Simulation summary

formula, space group, system, theory, remark, result, measured
F₂La₂OSe, R-3m, at a pressure of 12 GPa, DFT (r2SCAN), -, electron effective mass 1.33 m_0, -
nickel telluride Ni₂Te₃, R-3m, at a pressure of 4.5 GPa, rev-vdW-DF2, -, DOS within ~0.2 eV of E_F 0.554 states/eV per atom, -
Mo3Al2, P4/mbm, -, rev-vdW-DF2, -, DOS within ~0.2 eV of E_F 0.831 states/eV per atom, -
strontium ruthenium oxide Sr₃RuO₆, C2/m, under uniaxial strain of -0.5% in the [100] direction, DFT (r2SCAN), -, theoretical E_gap 0.00 eV, -
TaMoN, P4/nmm, -1% uniaxial strain along [001], DFT (LDA), -, DOS within ~0.2 eV of E_F 0.274 states/eV per atom, -
3R-AgInO₂, -, -, DFT (LDA), -, cell volume per atom 14.1 Å³ per atom, volume = 14.63 Å³/atom (diffraction)
SrYAuS3, C2/m, -, DFT-PBEsol, -, bulk modulus B_0 67 GPa, -
C₂₆H₈Br₂F₁₄N₂O₄, P-1, -, DFT (LDA), doubtful, directional harmonic mean hole mass ⟨1/m_h*⟩⁻¹ 4.425 m_0, -
Lu₃In₅ intermetallic, Cmmm, -, DFT-PBEsol, -, DOS within ~0.2 eV of E_F 0.491 states/eV per atom; Voigt–Reuss–Hill shear modulus 34.04 GPa; VRH-averaged elastic modulus E 87.11 GPa; ν_H 0.280; polycrystalline longitudinal sound velocity 3.388 km s⁻¹; shear sound speed (polycrystalline) 1.875 km s⁻¹, -
barium silver bismuth telluride BaAgBiTe₃, P2₁/m, -, PET-MAD-S 1.6 (machine-learned potential), -, bulk modulus B_0 31 GPa, -
CdTa₂Mo intermetallic, P4/mmm, -, LAK, -, theoretical E_gap 0.00 eV, -
As₂Cd₂O₇, P-1, -, DFT-PBEsol, -, polycrystalline longitudinal sound velocity 5.002 km s⁻¹; shear sound speed (polycrystalline) 2.402 km s⁻¹; θ_D from elastic constants 334.9 K, -